Computed values

Task: estimate the r²SCAN+rVV10 result for trigonal Th$_3$CsTe$_6$ (P$\bar{3}$1m, trigonal).
Answer: net moment 0.00 μB per atom

Q: What does HSE06, without spin-orbit coupling give for orthorhombic ordered Mg$_{0.5}$Zn$_{0.5}$O (Pmc2$_1$, orthorhombic)?
A: The theoretical band gap in the photodiode is 3.86 eV.

Task: estimate the HSE06 result for M-type GdTaO4 (C2/c).
Answer: theoretical band gap 5.73 eV

Q: What does r²SCAN+U, with independent particles give for alpha-copper(II) orthovanadate (gap: own, wavelength: 193, period: 100, width: 30, height: 150)?
A: The film's refractive index n at 193 nm is 1.98 and the film's extinction coefficient k at 193 nm is 1.28.

Q: What does derived from AMSET without the carriers' screening of phonons (r²SCAN's bands fitted to HSE06's, with spin-orbit coupling), and from the phonons' Boltzmann equation (r²SCAN) give for Mg5Se4S (Immm)?
A: The peak figure of merit with electrons at 900 K for the lattice scaled from 300 K is 0.317.

Task: estimate the r2SCAN result for rhombohedral YRbO$_2$ (R$\bar{3}$m, rhombohedral).
Answer: lattice thermal conductivity in its best direction at 300 K by the Boltzmann equation in r2SCAN 9.15 W/(m K) and rise in the lattice thermal conductivity in r2SCAN at 300 K with one isotope of each element 0.73 %

Task: estimate the HSE06 result for Co1 Cu1 N2 Sr2 (Pmmm) (temperature: 300) (remark: without scattering by spins).
Answer: lattice thermal conductivity in its best direction at 300 K by the Boltzmann equation in HSE06 31.26 W/(m K), mean lattice thermal conductivity with one isotope of each element at 300 K by the Boltzmann equation in HSE06 20.19 W/(m K), lattice thermal conductivity along a at 300 K by the Boltzmann equation in HSE06 31.26 W/(m K), lattice thermal conductivity along b at 300 K by the Boltzmann equation in HSE06 21.36 W/(m K) and lattice thermal conductivity along c at 300 K by the Boltzmann equation in HSE06 6.88 W/(m K)

Q: What does perturbation theory (r²SCAN) give for monoclinic CdCu$_2$GeSe$_3$S (Cm, monoclinic)?
A: The electronic permittivity, as AMSET was given it is 10.8.

Q: What does r2SCAN give for rhombohedral HfScN$_2$ (R$\bar{3}$m, rhombohedral)?
A: The volume is 11.5 Å³ per atom.

Q: What does r2SCAN give for cubic Al$_3$Co$_4$Fe (Im$\bar{3}$m, cubic)?
A: The net moment is 0.62 μB per atom.

Task: estimate the scattering in proportion to the density of states in r²SCAN with spin-orbit coupling result for cassiterite (tin dioxide) (temperature: 600, doping: 21).
Answer: Seebeck coefficient with 10²¹ holes per cm³ at 600 K, with scattering in proportion to the density of states 42.9 μV/K

Task: estimate the r²SCAN+rVV10 result for the (110) surface plane of cubic GaZnPt$_2$ (Fm$\bar{3}$m, cubic).
Answer: surface energy 1.15 J/m²

Task: estimate the HSE06 result for tetragonal Hg$_2$AgBS$_4$ (I$\bar{4}$, tetragonal).
Answer: theoretical least direct gap 1.27 eV and theoretical band gap with spin-orbit coupling 1.27 eV

Task: estimate the r2SCAN result for orthorhombic AgPS (Pnma, orthorhombic).
Answer: density 4.55 g/cm³, energy above competing phases 35 meV/atom and cohesive energy 3.23 eV/atom

Task: estimate the an index that was given by hand result for rhombohedral aluminum carbide (gap: HSE06, wavelength: 248, period: 100, width: 30, height: 150) (remark: with an index that was given by hand).
Answer: wire-grid extinction ratio at 248 nm 42.0 dB, wire-grid transmittance at 248 nm 38 %, film's refractive index n at 248 nm 3.21 and film's extinction coefficient k at 248 nm 2.19

Q: What does r2SCAN give for CuCdAlTe3 (Cc)?
A: The theoretical band gap is 1.18 eV.

Task: estimate the PBEsol result for cubic NbSrBaSiO$_6$ (F$\bar{4}$3m, cubic) (remark: the magnetic order is undecided).
Answer: net moment 0.10 μB per atom

Task: estimate the HSE06 result for trigonal Ho$_2$O$_2$Se (P$\bar{3}$m1, trigonal) (remark: 4f levels left out).
Answer: theoretical least direct gap 3.25 eV

Task: estimate the r²SCAN, with independent particles result for tetragonal PbMgAc (I4/mmm, tetragonal).
Answer: film's extinction coefficient k at 365 nm 3.18 and film's refractive index n at 365 nm 2.47

Q: What does PBEsol give for cubic NiMg$_3$O$_4$ (Pm$\bar{3}$m, cubic) (temperature: 300, grain: 20)?
A: The share of the heat-carrying phonons' scattering that is by four-phonon collisions at 300 K by the Boltzmann equation in PBEsol is 9.0 % and the free path beyond which half of the heat is carried at 300 K by the Boltzmann equation in PBEsol is 148.2 nm.

Q: What does G0W0@r²SCAN, with spin-orbit coupling where it matters, averaged at 300 K, over all directions give for orthorhombic HgAg$_2$SiS$_4$ (Pna2$_1$, orthorhombic)?
A: The mean electron mass by G0W0 is 0.215 mₑ.

Q: What does DD-RSH-CAM with spin-orbit coupling give for wurtzite-derived zinc silicon nitride?
A: The theoretical band gap is 5.61 eV.

Task: estimate the HSE06 result for orthorhombic SnCuON (Pmc2$_1$, orthorhombic).
Answer: theoretical band gap 1.31 eV

Task: estimate the HSE06 result for tetragonal ZnMg$_{14}$SrO$_{16}$ (I4/mmm, tetragonal).
Answer: net moment 0.00 μB per atom

Q: What does r2SCAN give for ScHf5Si4 (P4/m)?
A: The highest vibration at Γ, without the longitudinal shift is 408 cm⁻¹, the lowest optical vibration is 109 cm⁻¹ and the frequency of Sc in step with its own copies is 230 cm⁻¹.

Task: estimate the r2SCAN result for the (101) surface plane of tetragonal rubidium tetraperoxotantalate (Rb$_3$Ta(O$_2$)$_4$) (I$\bar{4}$2m, tetragonal).
Answer: surface energy 0.33 J/m²

Q: What does r2SCAN give for cubic Cr$_4$PbS$_8$ (F$\bar{4}$3m, cubic) (remark: the magnetic order is undecided)?
A: The largest atomic moment is 2.73 μB, the magnetisation is 0.51 T, the size of the spin polarisation at Fermi level is 81 % and the lead of parallel spins over the best other order is 4 meV per magnetic atom.

Task: estimate the r2SCAN result for rhombohedral Pd$_4$Gd$_3$ (R$\bar{3}$, rhombohedral).
Answer: density 10.11 g/cm³, energy above competing phases -3 meV/atom, cohesive energy 4.93 eV/atom and states at Fermi level 0.45 per eV per atom

Task: estimate the r2SCAN result for Ta6Si5 (Ibam).
Answer: plasma energy in r2SCAN 2.70 eV, resistivity at 300 K of a square wire 8 nm wide in r2SCAN 83.1 μΩ cm, phonon-limited resistivity at 77 K by Ziman's formula in r2SCAN 16.59 μΩ cm, Drude lifetime of the electrons at 300 K in r2SCAN 6.9 fs, rise of the phonon-limited resistivity with temperature at 300 K 0.363 % per K and ratio of the highest to the lowest resistivity by direction in r2SCAN 2.25

Q: What does r2SCAN give for the (102) surface of MgSnAsP (I212121)?
A: The ionization potential is 5.36 eV.

Q: What does r²SCANh give for BaSrTi2O6 (P4mm) (remark: without LO-TO splitting)?
A: The top optical phonon is 798 cm⁻¹.

Q: What does r²SCAN+rVV10 give for orthorhombic SnInCuS$_4$ (Imma, orthorhombic)?
A: The theoretical band gap is 0.71 eV.
When SnInCuS4 (alloy, Fd-3m) is measured, the band gap is 1.58 eV (80 K, photoluminescence).